According to r2SCAN, Ni$_3$Al$_2$Te in R$\bar{3}$m, no. 166 has a calculated band gap of 0.00 eV.

According to an optimally tuned hybrid with spin-orbit coupling, Cs$_4$Rb$_2$MgV$_2$PoO$_8$ in I$\bar{4}$, no. 82 has a calculated band gap of 3.21 eV.

At the HSE06+D3 level, C$_{12}$As$_4$N$_{12}$IF$_{31}$ in P1, no. 1 shows a calculated band gap of 3.85 eV.

According to HSE06, K$_2$Ba$_5$F$_{12}$ in P1, no. 1 has a calculated band gap of 7.87 eV.

According to r²SCANh, La$_4$OsMo$_5$O$_{24}$ in P1, no. 1 has a calculated band gap of 2.10 eV.

At the HSE06 level, RbKCaSnO$_4$ in I$\bar{4}$, no. 82 shows a calculated band gap of 4.36 eV.

According to HSE06, Mg$_2$Sn$_3$O$_8$ in P6$_3$mc, no. 186 has a calculated band gap of 4.03 eV.

At the HSE06 level, BiSb$_3$Te$_6$ in R3m, no. 160 shows a calculated band gap of 0.59 eV. In experiments on BiSb3Te6 (alloy, R-3m), the band gap is 0.17 eV (FTIR absorption edge).